Compound, Symmetry, Case, Method, Remark, Result, experiment
Si3C2Ge, P3m1, -, DFT (r2SCAN), -, density of states within about 0.2 eV of the Fermi level 0.188 states/eV per atom, -
CdSnTe2, P4mm, -, r²SCAN+rVV10, -, density of states within about 0.2 eV of the Fermi level 0.273 states/eV per atom; mean Fermi velocity 5.318 10⁵ m/s, -
ZrHfCo4Si4, Cmmm, +2.25% [001]/[100] shear strain, DFT (PBE), -, density of states within about 0.2 eV of the Fermi level 0.524 states/eV per atom, -
Nb2HfCN2, P3m1, +4.5% [1-100]/[0001] shear strain, optB88-vdW, -, density of states within about 0.2 eV of the Fermi level 0.413 states/eV per atom, -
L10 FePt, P4/mmm, -, DFT (PBEsol), -, density of states within about 0.2 eV of the Fermi level 0.644 states/eV per atom; mean Fermi velocity 5.069 10⁵ m/s; spin polarisation near the Fermi level -35.53 %; largest spin moment on one atom 2.851 μB, "ordered moment = 2.8 μB (for Fe, by neutron diffraction, on a bulk sample)"
IrRu, Cmmm, -, DFT (PBE), -, density of states within about 0.2 eV of the Fermi level 1.477 states/eV per atom; mean Fermi velocity 4.813 10⁵ m/s; spin polarisation near the Fermi level -23.21 %; largest spin moment on one atom 0.684 μB, -
InAgOTe, P3m1, keeping the AgInOSe lattice, DFT (PBE), -, density of states within about 0.2 eV of the Fermi level 0.432 states/eV per atom, -
CuNi2Mo, P-6m2, -, WC, -, density of states within about 0.2 eV of the Fermi level 0.953 states/eV per atom; mean Fermi velocity 3.377 10⁵ m/s, -
fcc Fe, Fm-3m, -, DFT (PBEsol), not the ground state, density of states within about 0.2 eV of the Fermi level 1.635 states/eV per atom; mean Fermi velocity 3.782 10⁵ m/s; spin polarisation near the Fermi level -8.27 %; largest spin moment on one atom 0.421 μB, "ordered moment = 0.7 μB (γ, for Fe, neutron diffraction)"
AgIn2, I4/mmm, -, RPBE, -, density of states within about 0.2 eV of the Fermi level 0.444 states/eV per atom; mean Fermi velocity 10.84 10⁵ m/s, -
Al5Cu2IrRu, Pmm2, -, DFT (r2SCAN), -, density of states within about 0.2 eV of the Fermi level 0.479 states/eV per atom; spin polarisation near the Fermi level -25.14 %; largest spin moment on one atom 1.322 μB, -
L12 PtNi3, Pm-3m, -, DFT (PBEsol), -, density of states within about 0.2 eV of the Fermi level 1.609 states/eV per atom; mean Fermi velocity 2.583 10⁵ m/s; spin polarisation near the Fermi level -62.65 %; largest spin moment on one atom 0.724 μB, -